GGA-PBEsol run on Fe6CdSi in R-3m, no spin finished: lattice constant a = 3.923 Å, density = 8.672 g/cm³, mean distance to the nearest neighbour = 2.322 Å
r2SCAN meta-GGA run on orthorhombic barium disilicide, +1.2% equibiaxial strain in (100) finished: lattice constant a = 8.944 Å, lattice constant b = 6.830 Å, lattice constant c = 11.73 Å, density = 3.587 g/cm³, mean distance to the nearest neighbour = 2.732 Å, shortest distance from Si to its first shell of neighbours = 2.387 Å; vs experiment: BaSi2 (Pnma): a = 8.92, b = 6.75, c = 11.57 Å (diffraction, on the paper's own axes); unstrained BaSi2 (orthorhombic BaSi2 type, Pnma): density = 3.54 g/cm³
HSE06 hybrid DFT run on BaAs2O6 in C2/c, -0.75% uniaxial strain along [001] finished: lattice constant a = 7.377 Å, lattice constant b = 17.88 Å, lattice constant c = 4.964 Å, density = 4.956 g/cm³, mean distance to the nearest neighbour = 1.847 Å, shortest distance from O to its first shell of neighbours = 1.651 Å
r2SCAN meta-GGA run on epsilon-ditungsten carbide, +1% equibiaxial strain in (11-20) finished: lattice constant a = 5.264 Å, lattice constant c = 4.796 Å, density = 16.59 g/cm³, mean distance to the nearest neighbour = 2.107 Å, shortest distance from C to its first shell of neighbours = 2.096 Å, longest distance from C to its first shell of neighbours = 2.133 Å; vs experiment: unstrained W2C (phase not stated): density = 17.15 g/cm³ (given as specific gravity); unstrained W2C (ε-Fe2N type, P-31m): a = 5.184, c = 4.721 Å (powder, quenched from 2370-2670 K, neutron diffraction)
r2SCAN meta-GGA run on Y3La5Sb8 in No. 166, +1.5% equibiaxial strain in (0001) finished: lattice constant a = 9.237 Å, lattice constant c = 21.96 Å, density = 5.942 g/cm³, mean distance to the nearest neighbour = 3.207 Å, shortest distance from La to its first shell of neighbours = 3.233 Å, longest distance from La to its first shell of neighbours = 3.290 Å
r2SCAN meta-GGA run on TaSrO3 in No. 140, +0.5% [110] uniaxial strain finished: lattice constant a = 5.711 Å, lattice constant c = 8.080 Å, density = 7.979 g/cm³, mean distance to the nearest neighbour = 2.168 Å, shortest distance from O to its first shell of neighbours = 2.019 Å, longest distance from O to its first shell of neighbours = 2.030 Å
r2SCAN meta-GGA run on Bi3In2Sb in No. 187 (remark: doubtful: the k-mesh, or the interpolation on it, may be too coarse) finished: lattice constant a = 5.701 Å, lattice constant c = 6.503 Å, density = 8.876 g/cm³, mean distance to the nearest neighbour = 3.238 Å, shortest distance from Bi to its first shell of neighbours = 3.252 Å, longest distance from Bi to its first shell of neighbours = 3.680 Å
GGA-PBEsol run on Zn6AgBa in No. 123 finished: lattice constant a = 4.483 Å
r2SCAN meta-GGA run on InAl2P3 in C2/m, at 1 GPa finished: lattice constant a = 13.48 Å, lattice constant b = 3.923 Å, lattice constant c = 11.28 Å, density = 3.259 g/cm³, mean distance to the nearest neighbour = 2.316 Å, shortest distance from In to its first shell of neighbours = 2.548 Å
r2SCAN meta-GGA run on RuY in No. 221, -0.75% [111] uniaxial strain finished: lattice constant a = 3.390 Å, density = 8.096 g/cm³, mean distance to the nearest neighbour = 2.916 Å, shortest distance from Y to its first shell of neighbours = 2.916 Å, longest distance from Y to its first shell of neighbours = 2.943 Å, mean transverse strain = 0.282 %
r2SCAN meta-GGA run on Ti5MoRu4 in P4/mmm finished: lattice constant a = 3.073 Å, lattice constant c = 15.54 Å, density = 8.368 g/cm³, mean distance to the nearest neighbour = 2.660 Å, shortest distance from Ru to its first shell of neighbours = 2.642 Å, longest distance from Ru to its first shell of neighbours = 2.682 Å
r²SCAN+rVV10 run on Sn2NbS3Se3 in No. 146, pressurized to 2 GPa finished: lattice constant a = 6.462 Å, lattice constant c = 17.24 Å, density = 5.301 g/cm³, mean distance to the nearest neighbour = 2.525 Å, shortest distance from Nb to its first shell of neighbours = 2.367 Å, longest distance from Nb to its first shell of neighbours = 2.367 Å
HSE06 hybrid DFT run on orthorhombic calcium zirconate, pressurized to 8 GPa finished: lattice constant a = 5.692 Å, lattice constant b = 7.887 Å, lattice constant c = 5.493 Å, density = 4.830 g/cm³, mean distance to the nearest neighbour = 2.114 Å, shortest distance from O to its first shell of neighbours = 2.069 Å; vs experiment: CaZrO3 (perovskite type, Pnma) at ambient pressure: density = 4.621 g/cm³ (X-ray cell volume); CaZrO3 (perovskite, Pnma): a = 4.02 Å (pseudocubic cell, on the paper's own axes)
r²SCAN+D3(BJ) run on C2N4O4S3 in No. 15 finished: lattice constant a = 13.78 Å, lattice constant b = 8.434 Å, lattice constant c = 8.393 Å, density = 2.058 g/cm³, mean distance to the nearest neighbour = 1.378 Å, β of the conventional cell = 127.4 °; vs experiment: b = 8.436 Å (single crystal, 293 K, single-crystal X-ray diffraction, on the paper's own axes)
r²SCAN+D3(BJ) run on C4H6N4O3Se2 in No. 2 finished: lattice constant a = 5.407 Å, lattice constant b = 8.861 Å, lattice constant c = 9.448 Å, density = 2.492 g/cm³, mean distance to the nearest neighbour = 1.259 Å, shortest distance from O to its first shell of neighbours = 1.234 Å
r2SCAN meta-GGA run on Y5N in R-3m, -1.5% uniaxial strain along [1-100] finished: lattice constant a = 3.504 Å, lattice constant c = 44.80 Å, density = 4.747 g/cm³, mean distance to the nearest neighbour = 2.958 Å, shortest distance from Y to its first shell of neighbours = 2.412 Å, longest distance from Y to its first shell of neighbours = 3.786 Å